{"compound": "rocksalt ZrC", "method": "BLYP", "density of states within about 0.2 eV of the Fermi energy [states/eV per atom]": 0.152, "average Fermi velocity [10⁵ m/s]": 5.544, "free-carrier plasma energy averaged over all directions [eV]": 3.033, "direction-averaged ρλ [10⁻¹⁶ Ω m²]": 33.86}
{"compound": "AgSb", "space_group": "P-6m2, #187", "method": "PBEsol", "density of states within about 0.2 eV of the Fermi energy [states/eV per atom]": 0.395, "average Fermi velocity [10⁵ m/s]": 11.64, "free-carrier plasma energy averaged over all directions [eV]": 8.390, "ωp (basal plane) [eV]": 8.963, "ωp ∥ c [eV]": 7.107, "direction-averaged ρλ [10⁻¹⁶ Ω m²]": 8.830}
{"compound": "Ti2AlN", "space_group": "P63/mmc", "system": "-2% biaxial strain in the (0001) plane", "method": "AM05", "density of states within about 0.2 eV of the Fermi energy [states/eV per atom]": 0.449, "strain energy Es [meV per atom]": 12.11, "mean in-plane stress σ∥ (positive = tensile) [GPa]": -7.661}
{"compound": "Ag2CuTi", "space_group": "P3m1, #156", "method": "LDA", "density of states within about 0.2 eV of the Fermi energy [states/eV per atom]": 0.555, "average Fermi velocity [10⁵ m/s]": 4.537}
{"compound": "TiTaN2", "space_group": "P-3m1", "method": "PBEsol", "density of states within about 0.2 eV of the Fermi energy [states/eV per atom]": 0.541, "average Fermi velocity [10⁵ m/s]": 3.558, "Hill shear modulus [GPa]": 215.7, "E_Hill [GPa]": 526.2, "elastic tensor component C11 [GPa]": 559.4, "elastic tensor component C12 [GPa]": 142.8}
{"compound": "4H-Ag", "system": "(0001) biaxial strain, ε = -4.5%", "experimental value": "unstrained Ag (Fm-3m): plasma energy 9.01 eV, plasma energy 9.2 eV (Drude fit with constant interband permittivity), plasma energy 9.17 eV (Drude fit to measured dielectric function)", "method": "r2SCAN", "density of states within about 0.2 eV of the Fermi energy [states/eV per atom]": 0.252, "average Fermi velocity [10⁵ m/s]": 14.85, "free-carrier plasma energy averaged over all directions [eV]": 9.480, "ωp (basal plane) [eV]": 9.580, "ωp ∥ c [eV]": 9.277, "direction-averaged ρλ [10⁻¹⁶ Ω m²]": 8.266}
{"compound": "AuCu I", "system": "(001) in-plane biaxial strain of +1.5%, no out-of-plane cell relaxation", "method": "r2SCAN", "density of states within about 0.2 eV of the Fermi energy [states/eV per atom]": 0.293, "average Fermi velocity [10⁵ m/s]": 11.94, "free-carrier plasma energy averaged over all directions [eV]": 8.820, "ωp (basal plane) [eV]": 8.980, "ωp ∥ c [eV]": 8.491, "direction-averaged ρλ [10⁻¹⁶ Ω m²]": 7.907}
{"compound": "Ta2TiC3", "space_group": "P-3m1, #164", "method": "PBE", "density of states within about 0.2 eV of the Fermi energy [states/eV per atom]": 0.324}
{"compound": "NiZn3", "space_group": "P4/mmm, #123", "system": "lattice parameters set to NiCu3 values", "method": "WC", "density of states within about 0.2 eV of the Fermi energy [states/eV per atom]": 0.380}
{"compound": "Ti3Sb", "space_group": "Pm-3n", "method": "PBEsol", "density of states within about 0.2 eV of the Fermi energy [states/eV per atom]": 1.632}
{"compound": "FeSi-type PdAl", "method": "LDA (VWN)", "density of states within about 0.2 eV of the Fermi energy [states/eV per atom]": 0.240}
{"compound": "LiGa3", "space_group": "Pm-3m, #221", "system": "lattice parameters set to ScGa3 values", "method": "rSCAN", "density of states within about 0.2 eV of the Fermi energy [states/eV per atom]": 0.342, "average Fermi velocity [10⁵ m/s]": 12.78}
{"compound": "WMoC", "space_group": "R3m", "method": "PBE", "density of states within about 0.2 eV of the Fermi energy [states/eV per atom]": 0.498, "average Fermi velocity [10⁵ m/s]": 5.709}
{"compound": "B2 ScAl", "space_group": "Pm-3m", "method": "AM05", "density of states within about 0.2 eV of the Fermi energy [states/eV per atom]": 0.402, "average Fermi velocity [10⁵ m/s]": 4.590}
{"compound": "HfNb2N3", "space_group": "I4/mmm, #139", "method": "r2SCAN", "density of states within about 0.2 eV of the Fermi energy [states/eV per atom]": 0.314, "free-carrier plasma energy averaged over all directions [eV]": 7.408, "ωp (basal plane) [eV]": 9.030, "ωp ∥ c [eV]": 1.252, "direction-averaged ρλ [10⁻¹⁶ Ω m²]": 8.308, "ρλ perpendicular to the c-axis [10⁻¹⁶ Ω m²]": 5.598}
{"compound": "Heusler ScAu2Al", "method": "WC", "density of states within about 0.2 eV of the Fermi energy [states/eV per atom]": 0.447, "average Fermi velocity [10⁵ m/s]": 7.040}
{"compound": "Hf2TiC3", "space_group": "Immm, #71", "method": "WC", "density of states within about 0.2 eV of the Fermi energy [states/eV per atom]": 0.148}
{"compound": "MgAlSi", "space_group": "P4/nmm, #129", "method": "r2SCAN", "density of states within about 0.2 eV of the Fermi energy [states/eV per atom]": 0.346, "free-carrier plasma energy averaged over all directions [eV]": 6.988, "ωp (basal plane) [eV]": 7.842, "ωp ∥ c [eV]": 4.849, "direction-averaged ρλ [10⁻¹⁶ Ω m²]": 10.48, "ρλ perpendicular to the c-axis [10⁻¹⁶ Ω m²]": 8.565}
{"compound": "TiWAlC", "space_group": "P6_3mc, #186", "system": "lattice parameters set to TiWRuC values", "method": "PBEsol", "density of states within about 0.2 eV of the Fermi energy [states/eV per atom]": 0.406}
{"compound": "HfOs", "space_group": "Pm-3m", "method": "rev-vdW-DF2", "density of states within about 0.2 eV of the Fermi energy [states/eV per atom]": 0.173, "Hill shear modulus [GPa]": 124.8, "E_Hill [GPa]": 317.1, "elastic tensor component C11 [GPa]": 422.6, "elastic tensor component C12 [GPa]": 133.4, "elastic tensor component C44 [GPa]": 113.1}
{"compound": "ZrAl2", "space_group": "P6/mmm", "method": "SCAN", "remark": "doubtful", "density of states within about 0.2 eV of the Fermi energy [states/eV per atom]": 0.370}
{"compound": "NiSi2", "space_group": "Fm-3m, #225", "system": "+1.5% [001]/[110] shear strain", "experimental value": "unstrained NiSi2 (Fm-3m): plasma energy 4.6 eV (Drude fit to optical constants)", "method": "PBEsol", "density of states within about 0.2 eV of the Fermi energy [states/eV per atom]": 0.297, "average Fermi velocity [10⁵ m/s]": 6.487, "free-carrier plasma energy averaged over all directions [eV]": 5.511, "direction-averaged ρλ [10⁻¹⁶ Ω m²]": 13.01, "strain energy Es [meV per atom]": 0.674, "τ [GPa]": 1.143}
{"compound": "WSiC2", "space_group": "P3m1, #156", "method": "WC", "density of states within about 0.2 eV of the Fermi energy [states/eV per atom]": 0.265, "average Fermi velocity [10⁵ m/s]": 4.617}
{"compound": "NaAg2", "space_group": "Fd-3m, #227", "system": "(001) biaxial strain, ε = +0.5%", "method": "r2SCAN", "density of states within about 0.2 eV of the Fermi energy [states/eV per atom]": 0.270, "free-carrier plasma energy averaged over all directions [eV]": 6.217, "ωp (basal plane) [eV]": 6.234, "ωp ∥ c [eV]": 6.184, "direction-averaged ρλ [10⁻¹⁶ Ω m²]": 13.39, "ρλ perpendicular to the c-axis [10⁻¹⁶ Ω m²]": 13.28}
{"compound": "Ti2InGe", "space_group": "P6_3/mmc, #194", "method": "r2SCAN", "density of states within about 0.2 eV of the Fermi energy [states/eV per atom]": 0.594, "Hill shear modulus [GPa]": 48.37, "E_Hill [GPa]": 123.5, "elastic tensor component C11 [GPa]": 132.8, "elastic tensor component C12 [GPa]": 59.15, "elastic tensor component C13 [GPa]": 75.89}
{"compound": "RuGe2", "space_group": "I4/mmm, #139", "method": "PBE", "density of states within about 0.2 eV of the Fermi energy [states/eV per atom]": 0.912, "average Fermi velocity [10⁵ m/s]": 3.801, "spin polarisation near the Fermi level [%]": -22.99, "maximum local spin moment [μB]": 0.234}
{"compound": "Hf3Ge", "space_group": "Pm-3n, #223", "method": "PBE", "density of states within about 0.2 eV of the Fermi energy [states/eV per atom]": 1.178}
{"compound": "Ba2CaN2", "space_group": "I4/mmm, #139", "method": "r2SCAN", "remark": "doubtful", "density of states within about 0.2 eV of the Fermi energy [states/eV per atom]": 0.645}
{"compound": "Ba2N", "space_group": "R-3m", "system": "+2.4% biaxial strain in the (0001) plane, other dimensions held", "method": "r2SCAN", "density of states within about 0.2 eV of the Fermi energy [states/eV per atom]": 0.467, "average Fermi velocity [10⁵ m/s]": 3.439, "free-carrier plasma energy averaged over all directions [eV]": 2.126, "ωp (basal plane) [eV]": 2.583, "ωp ∥ c [eV]": 0.452, "direction-averaged ρλ [10⁻¹⁶ Ω m²]": 43.88}
{"compound": "TaPt2Ga", "space_group": "Fm-3m, #225", "method": "WC", "density of states within about 0.2 eV of the Fermi energy [states/eV per atom]": 0.630, "average Fermi velocity [10⁵ m/s]": 5.222}
{"compound": "RuIrGeSi", "space_group": "P4mm, #99", "method": "AM05", "density of states within about 0.2 eV of the Fermi energy [states/eV per atom]": 0.474, "average Fermi velocity [10⁵ m/s]": 4.961}
{"compound": "ScCu2", "space_group": "I4/mmm, #139", "method": "PBE", "density of states within about 0.2 eV of the Fermi energy [states/eV per atom]": 0.398, "average Fermi velocity [10⁵ m/s]": 4.954}